{"compound": "TlBiO₂", "space_group": "P4mm, No. 99", "method": "HSE06 hybrid DFT", "computed band gap [eV]": 2.1}
{"compound": "InPS₄", "space_group": "I-4, No. 82", "method": "r2SCAN meta-GGA", "volume [Å³ per atom]": 25, "lab value": "volume 23.87 Å³/atom (diffraction)"}